DFT results

Calculations on cubic BaZrO₃ (started as R3m) with PBEsol yield an energy relative to the Pm3̄m phase of 0.03 meV atom⁻¹, a Hill-averaged Poisson ratio of 0.247, a longitudinal sound velocity v_l (polycrystalline) of 6.873 km s⁻¹, a polycrystalline shear wave velocity of 3.982 km s⁻¹ and a Θ_D (elastic) of 536.9 K. In the lab, BaZrO3 (Pm-3m) shows a Poisson's ratio of 0.31 and a Debye temperature of 544 K (from elastic constants, ultrasonic pulse echo).
Calculations on orthorhombic perovskite KNbO₃ (started as Amm2) with PBE yield an energy relative to the Pm3̄m phase of -10.54 meV atom⁻¹.
Calculations on LaGaO₃ (No. 140) with SevenNet-l3i5 (machine-learned potential) yield an energy relative to the Pm3̄m phase of -46.67 meV atom⁻¹.
Calculations on SnZrO₃ (No. 221) (started as Pmmm) with RPBE yield an energy relative to the Pm3̄m phase of 0.01 meV atom⁻¹.
Calculations on tetragonal SrSnO3 (I4/mcm) with LDA (remark: doubtful: it includes the strain energy of another functional's geometry) yield an energy relative to the Pm3̄m phase of -43.08 meV atom⁻¹.
Calculations on SrTiO₃ (No. 99) with r2SCAN (remark: doubtful: it includes the strain energy of another functional's geometry) yield an energy relative to the Pm3̄m phase of 1.40 meV atom⁻¹.
With r2SCAN, we obtain for CsPbCl₃ (No. 38) (remark: doubtful: it includes the strain energy of another functional's geometry) an energy relative to the Pm3̄m phase of -7.29 meV atom⁻¹.
Calculations on PbZrO3 (P4mm) with PBEsol yield an energy relative to the Pm3̄m phase of -46.46 meV atom⁻¹.
Calculations on Hg₃Zn (No. 225) with PET-OMat-S (machine-learned potential) yield an energy relative to the Pm3̄m phase of 2.50 meV atom⁻¹.
Calculations on BaGeO₃ (No. 19) with MACE-MPA-0 (machine-learned potential) yield an energy relative to the Pm3̄m phase of -236.5 meV atom⁻¹.
With LDA, we obtain for bcc Sb (remark: doubtful: it includes the strain energy of another functional's geometry) an energy relative to the Pm3̄m phase of 156.9 meV atom⁻¹.
Calculations on SrZrO₃ (No. 38) with LAK yield an energy relative to the Pm3̄m phase of -1.89 meV atom⁻¹.
Calculations on B1 RbF with PBE yield an energy relative to the Pm3̄m phase of -99.45 meV atom⁻¹.
With MACE-MPA-0 (machine-learned potential), we obtain for cubic BaSnO3 (Pm-3m) (started as Amm2) an energy relative to the Pm3̄m phase of 0.00 meV atom⁻¹.
With rSCAN, we obtain for PbHfO₃ (No. 99) (remark: doubtful: it includes the strain energy of another functional's geometry) an energy relative to the Pm3̄m phase of -31.49 meV atom⁻¹.
With r2SCAN, we obtain for B1 PbSe (remark: doubtful: it includes the strain energy of another functional's geometry) an energy relative to the Pm3̄m phase of -262.2 meV atom⁻¹.